First-principles data

SnSSe, atomically thin sheet by DFT (PBEsol) (remark: doubtful) -> EA 5.44 eV
cubic K<sub>2</sub>SnBr<sub>6</sub>, lattice fixed to that of K<sub>2</sub>SeBr<sub>6</sub> by r2SCAN+rVV10 -> electron effective mass m* 0.33 m_0
trigonal TaWN<sub>2</sub> (space group P3m1, no. 156), biaxially strained by +1% in the (11-20) plane by PET-OMat-S (machine-learned potential) -> strain energy 2.577 meV atom⁻¹, average in-plane stress (tensile positive) 3.503 GPa
C15 LaNi2 (space group Fd-3m), -1% biaxial strain in the (110) plane by DFT (PBE) -> volume 16.6 Å3/atom; vs experiment: unstrained LaNi2 (Fd-3m): volume = 15.86 Å³/atom (diffraction)
rhombohedral Pt<sub>3</sub>IrAl<sub>4</sub> (space group R3, no. 146) by DFT (PBE) -> volume 14.7 Å3/atom
CaCoO2 (space group P4/mmm) by r2SCAN meta-GGA -> density of states within about 0.2 eV of the Fermi energy 0.661 states/eV per atom, average Fermi velocity 2.996 10⁵ m/s, spin polarisation of the electronic states near the Fermi level -78.00 %, largest on-site spin moment 1.928 μB
C15 HfW<sub>2</sub> by DFT (PBE) -> lowest ω<sub>opt</sub>(Γ) (< 0 if imaginary) 128.0 cm-1
trigonal SnSi<sub>4</sub>C<sub>5</sub> (space group P3m1, no. 156), biaxially strained by +1.6% in the (0001) plane by DFT (PBEsol) (remark: without LO-TO splitting) -> highest optical phonon frequency at Γ 900 cm-1
hexagonal NaLiS<sub>2</sub> (space group P6<sub>3</sub>/mmc, no. 194), +3% (0001) biaxial strain, out-of-plane dimension fixed by GW (G0W0@PBE) -> theoretical lowest direct bandgap 2.700 eV
tetragonal Al<sub>4</sub>PSb<sub>3</sub> (space group P-4m2, no. 115), applied [001]–[110] shear of +1.5% by GLLB-SC -> theoretical lowest direct bandgap 1.553 eV
cubic K<sub>2</sub>SiF<sub>6</sub> by HSE06@PBE -> theoretical lowest direct bandgap 9.797 eV; vs experiment: optical gap = 9.6 eV (powder, 7.3 K, exciton peak in synchrotron VUV luminescence excitation spectrum)
rhombohedral Ag<sub>3</sub>SBr (space group R3, no. 146) by PET-MAD-S 1.6 (machine-learned potential) -> Hill-averaged shear modulus G<sub>H</sub> 8.85 GPa, isotropic Young's modulus in the Voigt–Reuss–Hill (VRH) scheme 24.67 GPa, single-crystal elastic constant C11 52.49 GPa, single-crystal elastic constant C12 34.51 GPa, single-crystal elastic constant C13 31.76 GPa, single-crystal elastic constant C33 46.58 GPa
Ni by DFT-LDA -> volume 10.0 Å3/atom; vs experiment: volume = 10.94 Å³/atom (diffraction)
GeSi3C4 (space group P3m1), +1.5% biaxial strain in the (0001) plane by PET-MAD-S 1.6 (machine-learned potential) -> strain energy 8.034 meV atom⁻¹, average in-plane stress (tensile positive) 7.762 GPa
orthorhombic Ba<sub>2</sub>HfTiO<sub>6</sub> (space group Pmm2, no. 25) by HSE06 hybrid DFT -> theoretical energy band gap 3.94 eV; vs experiment: BaHf0.5Ti0.5O3 (alloy, amorphous): optical gap = 4.6 eV (film, spectroscopic ellipsometry)
monoclinic In<sub>4</sub>S<sub>3</sub>Te<sub>3</sub> (space group Cm, no. 8), -3% (100) biaxial strain, out-of-plane dimension fixed by PBE+D3(BJ) -> strain energy 17.00 meV atom⁻¹, average in-plane stress (tensile positive) -3.360 GPa